{"compound": "rock salt rubidium hydride", "system": "(1 1 0) surface plane, film thickness 10.5 Å", "method": "LDA (VWN)", "remark": "doubtful: it includes the strain energy of another functional's geometry", "surface energy [J/m2]": 0.33}
{"compound": "tantalum pentoxide (Ta2O5)", "space_group": "Pmmn", "system": "(0 1 0) surface plane, film thickness 19.7 Å", "method": "LDA", "remark": "doubtful: it includes the strain energy of another functional's geometry", "surface energy [J/m2]": 1.01}
{"compound": "Hf2VCN2", "space_group": "Imm2", "system": "(010) surface, 6.6 Å film", "method": "r2SCAN+rVV10", "density of states within about 0.2 eV of the Fermi level [states/eV per atom]": 0.206, "spin polarisation near the Fermi level [%]": -14.72, "largest spin moment on one atom [μB]": 1.591}
{"compound": "ordered W0.5Mo0.5Se2", "space_group": "Pmma", "system": "isolated sheet, thickness of 2 layers", "method": "LDA", "remark": "doubtful", "mean electron effective mass [m_e]": 0.70}
{"compound": "ordered Zr0.5Ti0.5N", "space_group": "R-3m", "method": "GGA-PBEsol", "lattice constant a [Å]": 3.103, "lattice constant c [Å]": 30.35}
{"compound": "barium sulfide (BaS)", "space_group": "P63/mmc", "system": "(11-20) surface plane, film thickness 8.7 Å", "method": "r²SCAN", "surface energy [J/m2]": 0.64}
{"compound": "AuCu3-type In3Sc", "system": "(1 1 1) surface plane, film thickness 7.7 Å", "method": "GGA-PBEsol", "work function [eV]": 4.08}
{"compound": "InGaAsN", "space_group": "I212121", "method": "PET-OMAD-S (machine-learned potential)", "shear modulus (Hill average) [GPa]": 45.08, "Young's modulus (Hill average) [GPa]": 116.5, "highest zone-centre vibration of the computed cell [cm⁻¹]": 529.0, "energy of mixing from InGaAs2 and InGaN2 in the P-4m2 structure [meV/atom]": 119.3}
{"compound": "SrAl2Si2", "space_group": "P-3m1", "system": "(11-20) surface, 12.5 Å film", "method": "WC", "ionization energy [eV]": 3.52}
{"compound": "ordered Na0.5Li0.5Ga4", "space_group": "C2/m", "system": "(0 1 0) surface plane, film thickness 6.3 Å", "method": "GGA-PBEsol", "remark": "doubtful", "density of states within about 0.2 eV of the Fermi level [states/eV per atom]": 0.385}
{"compound": "ordered In0.5Ga0.5As", "space_group": "P3m1", "system": "neutral In_{As} (next to 3 Ga and 1 In), relative to the pure elements, supercell of 36 atoms", "method": "PBE+D3", "remark": "doubtful: it includes the strain energy of another functional's geometry", "formation energy [eV]": 1.99}
{"compound": "ordered Ba0.5Ca0.5Sb2", "space_group": "Pm", "method": "GGA-PBE", "density of states within about 0.4 eV of the Fermi level [states/eV per atom]": 0.280}
{"compound": "zinc blende aluminum phosphide", "system": "(1 1 0) surface plane, film thickness 5.8 Å", "method": "PBE+D3", "electron affinity [eV]": 5.00}
{"compound": "MnP-type nickel monosilicide", "system": "(1 0 0) surface plane, film thickness 13.0 Å", "method": "SevenNet-0 (machine-learned potential)", "surface energy [J/m2]": 1.68}
{"compound": "NbS5Se3TaW2", "space_group": "Pm", "method": "PBE+D3(BJ)", "calculated band gap [eV]": 0.00}
{"compound": "CoFeNi", "space_group": "P2/m", "system": "(0 0 1) surface plane, film thickness 12.2 Å", "method": "GGA-PBE", "work function [eV]": 4.97}
{"compound": "ScGaN2", "space_group": "Fd-3m", "system": "(001) surface, 10.9 Å film", "method": "GGA-PBE", "electron affinity [eV]": 2.93}
{"compound": "K2O7Zn6", "space_group": "P42/mnm", "method": "r²SCAN", "formation energy [eV/atom]": -1.63}
{"compound": "Ge4TiV", "space_group": "F222", "system": "Mn_{V}, site fraction 1/6", "method": "r2SCAN+rVV10", "remark": "doubtful: it includes the strain energy of another functional's geometry", "substitution energy [eV]": 0.81}
{"compound": "N4ScTi3", "space_group": "R-3m", "system": "Nb_{Ti} (site 1 of 2), Nb doping level: 16.7%", "method": "GGA-PBEsol", "density of states within about 0.4 eV of the Fermi level [states/eV per atom]": 0.348}
{"compound": "body-centered cubic strontium", "system": "(1 1 0) surface plane, film thickness 9.9 Å", "method": "SevenNet-l3i5 (machine-learned potential)", "surface energy [J/m2]": 0.14}
{"compound": "Sn2GeSi", "space_group": "P3m1", "system": "neutral Sn-on-Ge antisite (next to 1 Ge and 3 Sn), 32-atom cell", "method": "GGA-PBEsol", "density of states within about 0.4 eV of the Fermi level [states/eV per atom]": 0.152}
{"compound": "CoSi4Ti", "space_group": "Amm2", "method": "r²SCAN", "formation energy [eV/atom]": -0.19}
{"compound": "manganese sulfide (MnS)", "space_group": "Fm-3m", "method": "HSE", "remark": "not the ground state", "calculated band gap [eV]": 0.00}
{"compound": "GaInSeTe", "system": "neutral V_{In} in a sheet, supercell size: 36 atoms", "method": "GGA-PBE", "remark": "doubtful", "work function [eV]": 5.13}
{"compound": "AgAs2CuTe2", "space_group": "Pmn21", "system": "(1 0 0) surface plane, film thickness 6.5 Å", "method": "GGA-PBE", "mean distance to the nearest neighbour [Å]": 2.530, "distance between the film's outermost nuclei [Å]": 4.904, "shortest distance between two atoms [Å]": 2.396}
{"compound": "AlGa2Sb3", "space_group": "P3m1", "method": "LDA", "lattice constant a [Å]": 4.302, "lattice constant c [Å]": 10.53, "density [g/cm³]": 5.231, "mean distance to the nearest neighbour [Å]": 2.628, "shortest distance between two atoms [Å]": 2.621}
{"compound": "AuCu2Sc3Si3", "space_group": "Amm2", "method": "vdW-DF2", "volume [Å³/atom]": 17.4}
{"compound": "Mg3PbSe6Sn2", "space_group": "C2/m", "method": "GGA-PBE", "remark": "doubtful", "static dielectric constant": 69.5}
{"compound": "AlGaP2", "space_group": "P3m1", "system": "(11-20) surface, 3.9 Å film", "method": "GGA-PBE", "ionization energy [eV]": 5.87}
{"compound": "ordered InP0.5As0.5", "space_group": "P213", "method": "GFN1-xTB (tight binding)", "shear modulus (Hill average) [GPa]": 16.50, "Young's modulus (Hill average) [GPa]": 45.63, "elastic constant C11 [GPa]": 84.33, "elastic constant C12 [GPa]": 55.09, "elastic constant C44 [GPa]": 17.89, "Poisson's ratio (Hill average)": 0.383}
{"compound": "ordered GaTe0.5Se0.5", "space_group": "R3m", "method": "HSE06@PBE", "calculated smallest direct gap [eV]": 0.732, "experimental value": "GaTe0.5Se0.5 (alloy, monoclinic, C2/m): band gap 1.8 eV (nanostructure, photoluminescence)"}